Formula; Symmetry; Case; Method; Result; experimental value
Os8AlGa; P4/n; 2 + 2 superlattice; r2SCAN; "density 19.04 g/cc; average distance from each atom to its closest neighbor 2.674 Å; a-axis lattice constant 6.071 Å; unit cell dimension c 7.660 Å; average bond length from Al to its 12 closest atoms 2.718 Å; average bond length from Ga to its 12 closest atoms 2.724 Å"; -
delafossite CuAlO2; R-3m; -; HSE06; "density 5.108 g/cc; average distance from each atom to its closest neighbor 1.873 Å; a-axis lattice constant 2.855 Å; unit cell dimension c 16.93 Å; average bond length from Al to its 6 closest atoms 1.908 Å"; density = 5.06 g/cm³ (delafossite), a = 2.854, c = 16.926 Å (delafossite, single crystal, hexagonal setting, single-crystal X-ray diffraction)
NbTaHf2Si2; Pma2; superlattice period 2 + 2; r2SCAN; "density 11.04 g/cc; average distance from each atom to its closest neighbor 2.657 Å; a-axis lattice constant 5.145 Å; lattice constant b 6.348 Å; unit cell dimension c 12.65 Å; average bond length from Ta to its 15 closest atoms 3.087 Å"; -
AuCdPd4W2; R-3m; superlattice period 2 + 2; r2SCAN; "density 14.42 g/cc; average distance from each atom to its closest neighbor 2.758 Å; a-axis lattice constant 2.825 Å; unit cell dimension c 110.3 Å; average bond length from Au to its 12 closest atoms 2.863 Å; average bond length from Cd to its 12 closest atoms 2.858 Å"; -
SrCaO2; R-3m; 2 + 2 superlattice; r2SCAN; "density 4.265 g/cc; average distance from each atom to its closest neighbor 2.484 Å; a-axis lattice constant 3.527 Å; unit cell dimension c 34.64 Å; average bond length from Sr to its 6 closest atoms 2.545 Å; average bond length from Ca to its 6 closest atoms 2.448 Å"; -
In2O3; P-3m1; -; PBEsol; "density 7.461 g/cc; average distance from each atom to its closest neighbor 2.160 Å; a-axis lattice constant 3.427 Å; unit cell dimension c 6.075 Å; average bond length from In to its 7 closest atoms 2.305 Å"; In2O3 (cubic, Ia-3): density = 7.18 g/cm³ (298 K)
FeAuGa2; Pmma; -; PBEsol; "density 11.16 g/cc; average distance from each atom to its closest neighbor 2.500 Å; a-axis lattice constant 6.224 Å; lattice constant b 2.784 Å; unit cell dimension c 6.735 Å; average bond length from Fe to its 12 closest atoms 2.647 Å"; -
Ru2SiGe; P-3m1; superlattice period 3 + 3; r2SCAN; "density 9.647 g/cc; average distance from each atom to its closest neighbor 2.514 Å; a-axis lattice constant 4.187 Å; unit cell dimension c 10.30 Å; average bond length from Si to its 8 closest atoms 2.543 Å; average bond length from Ge to its 8 closest atoms 2.593 Å"; -
BiMg2Ba2SbH2; P4mm; superlattice period 1 + 1; HSE06; "density 5.226 g/cc; average distance from each atom to its closest neighbor 2.795 Å; a-axis lattice constant 4.675 Å; unit cell dimension c 9.537 Å; average bond length from Bi to its 4 closest atoms 2.946 Å; average bond length from Sb to its 4 closest atoms 2.902 Å"; -
CoRhWMo; Pmmm; superlattice period 2 + 2; r2SCAN; "density 13.41 g/cc; average distance from each atom to its closest neighbor 2.632 Å; a-axis lattice constant 2.688 Å; lattice constant b 7.565 Å; unit cell dimension c 10.75 Å; average bond length from W to its 12 closest atoms 2.685 Å"; -
GeS2; I-42d; -; r2SCAN; "density 3.140 g/cc; average distance from each atom to its closest neighbor 2.227 Å; a-axis lattice constant 5.660 Å; unit cell dimension c 9.030 Å; average bond length from Ge to its 4 closest atoms 2.227 Å"; "a = 5.48, c = 9.143 Å (diffraction); GeS2 (orthorhombic, Fdd2): density = 2.94 g/cm³ (287 K)"
BiSn2Cu4Sb; P-6m2; superlattice period 1 + 1; r2SCAN; "density 8.736 g/cc; average distance from each atom to its closest neighbor 2.622 Å; a-axis lattice constant 4.214 Å; unit cell dimension c 10.17 Å; average bond length from Sb to its 6 closest atoms 2.734 Å; average bond length from Bi to its 6 closest atoms 2.772 Å"; -